AuCdCsS₂ (Cmme) / revPBE+D3 / formation enthalpy -0.70 eV atom⁻¹
Dy₂Ba₃P₄S₁₆ (Pbcn) / HSEsol / average volume per atom 24.3 Å³/atom [lab value: volume 24.72 Å³/atom (293 K, diffraction)]